DFT results

| Compound | Space group | System | Theory | Volume [Å³/atom] | experiment |
|---|---|---|---|---|---|
| ZnTe | P63mc | +2% biaxial strain in the (0001) plane | PET-OMat-S (machine-learned potential) | 30 | unstrained ZnTe (F-43m): volume 28.22 Å³/atom (diffraction) |